Computed values

crystal, space group, system, method, volume per atom [Å^3/atom], experiment
Cu2AuMg3, #164, -, PET-OMat-S (machine-learned potential), 16.4, -
CdBa2O3, #164, -, r2SCAN, 18.1, -
HgAu5Cu2, I4/mmm, -, r2SCAN, 16.5, -
Cu2InSiS4, #121, -, PBEsol, 19.3, -
BeCu2SiS4, I-42m, -, PET-OMAD-S (machine-learned potential), 16.3, -
Mg4Rh3Ni, R-3m, -, HSE06, 14.4, -
InNbTi2, #65, -, HSE06, 18.3, -
antiperovskite PbSr3O, -, -1% (110) biaxial strain, vdW-DF2, 29.0, unstrained PbSr3O (Pm-3m): volume 27.32 Å³/atom (diffraction)
In2Sb, #194, -, r2SCAN, 27.2, -
Ca2SrSe3, #164, -, PET-OMAD-S (machine-learned potential), 26.7, -
AlLiNaKH6, #216, -, PBEsol, 10.6, -
AuPd2V, #123, -1.5% [100] uniaxial strain, SevenNet-0 (machine-learned potential), 15.3, -
WZn2CaO6, #146, -, r2SCAN, 11.9, -
Al8NiZr2, #123, -, r2SCAN+SOC, 16.4, -
Pd2InHf, Cmmm, -, r2SCAN, 18.1, -
Sn2ZnZr, #123, 1.5 GPa, r2SCAN, 20.7, -